Experimentally, YbNi4As2 (P42/mnm) has a band gap of 0 eV (a metal, no gap). r2SCAN gives YbNi4As2 (P42/mnm) a calculated electronic band gap of 0.00 eV.
r2SCAN+rVV10 gives Bi4Te2O9Br2 (P4mm) a calculated electronic band gap of 2.44 eV.
r2SCAN predicts that Li2FeH6 (Imm2, orthorhombic) has a calculated electronic band gap of 1.18 eV.
In experiments on Li2HgSnSe4 (Pmn21), the band gap is 1.93 eV (single crystal). HSE06 gives Li2HgSnSe4 (I-42m) a calculated electronic band gap of 1.78 eV.
HSEsol predicts that CuGaGeS4 (I-4, tetragonal) has a calculated electronic band gap of 2.90 eV.
DD-r2SCANH predicts that beta-magnesium pyrophosphate has a calculated electronic band gap of 9.91 eV.
HSEsol gives Cs2LiTlF6 (Fm-3m, cubic) a calculated electronic band gap of 5.62 eV.
r2SCAN predicts that CsNaCu6S4 (Cm, monoclinic) has a calculated electronic band gap of 0.77 eV.